Ge2InSbTe5 (space group Cm), (100) plane strained biaxially by +1.5% by DFT (PBE) -> volume 33.5 Å³/atom
Pb2SSe (space group Pmm2) by revPBE -> volume 30.1 Å³/atom
CaNi2O4 (space group I41/a), (001) plane strained biaxially by +3.6% by MACE-MPA-0 (machine-learned potential) -> volume 11.7 Å³/atom
Co3Pd (space group Imm2), spins ferromagnetic by DFT (PBEsol) -> volume 11.7 Å³/atom
theta-alumina (space group C2/m), (001) plane strained biaxially by +1% by PET-MAD-S 1.6 (machine-learned potential) -> volume 9.5 Å³/atom; vs measured: unstrained Al2O3 (C2/m): volume = 9.37 Å³/atom (diffraction)
Hf2ZrWC4 (space group C2/m) by SevenNet-l3i5 (machine-learned potential) -> volume 12.2 Å³/atom
HfCo6Ge4Si2 (space group P-6m2), (11-20) plane strained biaxially by -1% by DFT (PBEsol) -> volume 12.2 Å³/atom
Zn4InGaO7 (space group P63/mmc) by MACE-MPA-0 (machine-learned potential) -> volume 12.3 Å³/atom